DFT results

crystal, symmetry, case, functional, result, lab value
PtGa, P6/mmm, (11-21) surface, r2SCAN meta-GGA, work function 4.60 eV, -
CoBe2CuO4, P-3m1, -, "r²SCAN+U, harmonic", "lowest optical phonon at Γ (negative if imaginary) by r2SCAN+U 112 cm⁻¹; highest phonon at Γ without the LO shift by r2SCAN+U 980 cm⁻¹; lowest phonon among the waves that double the cell (negative if imaginary) by r2SCAN+U 50 cm⁻¹; most imaginary phonon (negative, or 0 if there is none) by r2SCAN+U 0 cm⁻¹; top of the phonon spectrum by r2SCAN+U 984 cm⁻¹; mean phonon frequency by r2SCAN+U 510 cm⁻¹", -
C10H2F3(100) surface, Amm2, -, r2SCAN meta-GGA, surface energy 0.12 J/m², -
VHgO3, P-1, carriers: holes, "HSE06 with spin-orbit coupling where it matters, at 300 K", density-of-states mass of the holes in HSE06 1.22 mₑ, -
Sn4CdPr2, Pnma, -, r2SCAN meta-GGA, density 7.34 g/cm³; energy above competing phases 47 meV/atom; states at Fermi level 0.33 per eV per atom, -
AcHO, P4/nmm, -, r2SCAN meta-GGA, magnetic moment 0.00 μB per atom, -
In2GaAlP4, I-42m, carriers: electrons, a thermal average over PBEsol's bands (fitted to HSE06's), electrons' conductivity mass on HSE06's bands 0.205 mₑ, -
CuNi2As3, P6_3/mcm, -, DFT (PBEsol), magnetic moment 0.00 μB per atom, -
SnGe3Se4, R3, -, B3LYP, volume 30.1 Å³ per atom, -
MnZnS2, Pna2_1, -, HSE06 hybrid DFT, calculated least direct gap 3.67 eV; density 3.63 g/cm³; energy above competing phases 7 meV/atom, -
HgCu2SiSe4, I-42m, -, r2SCAN meta-GGA, formation energy -0.36 eV per atom, -
TiGeO4, I41md, -, HSE06 hybrid DFT, lattice thermal conductivity along a at 300 K by the Boltzmann equation in HSE06 8.67 W/(m K); lattice thermal conductivity along b at 300 K by the Boltzmann equation in HSE06 8.67 W/(m K); lattice thermal conductivity along c at 300 K by the Boltzmann equation in HSE06 8.28 W/(m K); free path beyond which half of the heat is carried at 300 K by the Boltzmann equation in HSE06 12.8 nm; mean lattice thermal conductivity with one isotope of each element at 300 K by the Boltzmann equation in HSE06 8.61 W/(m K); share of the heat-carrying phonons' scattering that is by four-phonon collisions at 300 K by the Boltzmann equation in HSE06 12.8 %, -
diaspore (AlO(OH)), Pnma, -, r2SCAN meta-GGA, bulk modulus 155 GPa, bulk modulus = 145.3 GPa (ultrasonics by Haussühl)
Sc2Mn5S8, I4/mmm, -, r2SCAN meta-GGA, shear modulus 48 GPa; Young's modulus 121 GPa, -
Sn4GaTlRb2, Cc, -, HSE06 hybrid DFT, calculated band gap 0.48 eV, -
TmS, P6_3/mmc, -, r2SCAN meta-GGA, volume 20.0 Å³ per atom, -
Sr4ONH2, R-3m, -, r²SCAN+rVV10, bulk modulus 47 GPa, -
Mo6V2Ti, P-31m, spin-orbit: if heavy, r2SCAN meta-GGA, "phonon-limited resistivity at 300 K along the best direction in r2SCAN, with any correction for spin-orbit coupling 6.97 μΩ cm; ratio of the highest to the lowest resistivity by direction in r2SCAN, with any correction for spin-orbit coupling 1.40; phonon-limited resistivity at 77 K by Ziman's formula in r2SCAN, with any correction for spin-orbit coupling 0.84 μΩ cm; rise of the phonon-limited resistivity with temperature at 300 K in r2SCAN, with any correction for spin-orbit coupling 0.390 % per K; Drude lifetime of the electrons at 300 K in r2SCAN, with any correction for spin-orbit coupling 13.7 fs; plasma energy in r2SCAN, with any correction for spin-orbit coupling 6.43 eV", -
CoSbTe, Pmn2_1, -, r2SCAN meta-GGA, calculated band gap 0.00 eV, -
Li3LuAt6, C2, -, r²SCAN+rVV10, formation energy -1.18 eV per atom, -
Ga2Se5, C2, -, r²SCANh, "electronic permittivity 6.31; lowest optical vibration at Γ 56 cm⁻¹; highest vibration at Γ, with the longitudinal shift 310 cm⁻¹", -
BiLuO3, R3c, -, r2SCAN meta-GGA, shear modulus 31 GPa; Young's modulus 79 GPa, -
In3Se4, P-3m1, -, r²SCAN+rVV10, width of the hyperbolic range of photon energy 0.00 eV; chroma C* 10; lightness L* 54; redness a* -2; yellowness b* -10; least plasma energy over polarisations 1.63 eV, -
Sn5AlNa, Cmc2_1, -, r²SCAN+rVV10, formation energy -0.06 eV per atom, -